First-principles data

Crystal	Symmetry	System	Functional	Remark	Formation energy from the elements [eV atom⁻¹]	measured
Mn-Fe-Ni compound Mn₂FeNi	P4/mmm, no. 123	-	SevenNet-l3i5 (machine-learned potential)	doubtful: it relaxed to a cell whose proportions differ from the given one's by over 8%	0.0	-
tin mercury zinc telluride SnHgZnTe₃	Cm, no. 8	-	r²SCAN+rVV10	doubtful: it includes the strain energy of another functional's geometry	-0.2	-
Sn₂GeSiO₈	I4̄, no. 82	-	DFT-PBEsol	-	-1.9	-
YScAl2O6	P21/c	-	DFT-PBEsol	doubtful	-3.1	-
ordered GeSe₀.₅S₀.₅	-	freestanding sheet	rev-vdW-DF2	doubtful: it includes the strain energy of another functional's geometry	-0.2	-
ordered NiGe₀.₅Si₀.₅	Cm, no. 8	-	PET-OMat-S (machine-learned potential)	-	-0.4	-
Ir-Bi compound IrBi₂	P2₁/c, no. 14	-	revTPSS	doubtful: it includes the strain energy of another functional's geometry	0.0	-
Ba-In compound BaIn₂	P4/nmm, no. 129	-	PBE+D3	-	-0.5	-
Al2Co	I4/mmm	-	MACE-MPA-0 (machine-learned potential)	-	-0.4	-
Ag-Cu-In compound AgCu₂In	P4/mmm, no. 123	-	DFT-PBE	-	0.0	-
gold vanadium oxide Au₃VO₄	C2/c, no. 15	-	PBE+U	-	-1.0	-
Pd-Au-Ag compound Pd₂AuAg	Fm3̄m, no. 225	-	PET-MAD-S 1.6 (machine-learned potential)	-	0.0	-
α-MoO₃	Pnma, no. 62	-	optB88-vdW	doubtful: it includes the strain energy of another functional's geometry	-2.2	formation enthalpy -745.3 kJ/mol (298 K, Kubaschewski thermochemical tables)
Li-Cd compound LiCd	P6̄m2, no. 187	-	PET-OMat-S (machine-learned potential)	-	-0.2	-
niobium tungsten sulfide NbWS₄	P3̄m1, no. 164	-	SCAN	doubtful: it includes the strain energy of another functional's geometry	-1.0	-
BiSb3Se2Te4	R3m	-	r²SCAN+rVV10	doubtful: it includes the strain energy of another functional's geometry	-0.2	-
Pb₄SiIBr₃	P4̄3m, no. 215	-	DFT-PBE	doubtful: it includes the strain energy of another functional's geometry	-0.1	-
sodium tantalum niobium sulfide Na₂TaNbS₆	Fm3̄m, no. 225	-	revPBE	doubtful: it includes the strain energy of another functional's geometry	-0.8	-
mercury arsenide Hg₃As₂	Pn3̄m, no. 224	-	DFT (r2SCAN)	doubtful: it includes the strain energy of another functional's geometry	0.3	-
calcium titanium bismuth oxide Ca₂TiBiO₆	Fm3̄m, no. 225	-	DFT (r2SCAN)	doubtful: it includes the strain energy of another functional's geometry	-2.5	-
lead selenide PbSe	P6₃/mmc, no. 194	-	DFT (LDA)	-	-0.5	PbSe (clausthalite, Fm-3m): formation enthalpy -0.5182 eV/atom (298.15 K)
tin nitride Sn₃N₄	I4̄3d, no. 220	-	PET-MAD-S 1.6+D3(BJ) (machine-learned potential)	-	0.1	-
TiSiO₄	P2, no. 3	-	DFT-PBE	doubtful: it includes the strain energy of another functional's geometry	-2.9	-
MgLi2P	Pnma	-	AM05	doubtful: it includes the strain energy of another functional's geometry	-0.5	-
Ag9InSn2	P-6m2	-	DFT-PBEsol	doubtful: it includes the strain energy of another functional's geometry	0.1	-
In₃As₂Sb	I4̄m2, no. 119	-	DFT (r2SCAN)	doubtful: it includes the strain energy of another functional's geometry	-0.3	-
ordered InSe₀.₅S₀.₅	P3̄m1, no. 164	-	PBE+D4	-	-0.6	-
AlGa2SbAs2	P3m1	-	PET-MAD-S 1.6 (machine-learned potential)	-	-0.4	-
tin aluminum hafnium oxide SnAl₂HfO₆	P4/mmm, no. 123	-	MACE-MPA-0 (machine-learned potential)	-	-2.6	-
indium lead selenide In₃Pb₂Se₂	R3̄m, no. 166	-	DFT (r2SCAN)	-	-0.1	-
iron tin nitride FeSnN₂	P3m1, no. 156	-	DFT (LDA)	-	-0.1	-
ordered In₀.₅Al₀.₅Sb	R3m, no. 160	-	DFT (r2SCAN)	-	-0.2	-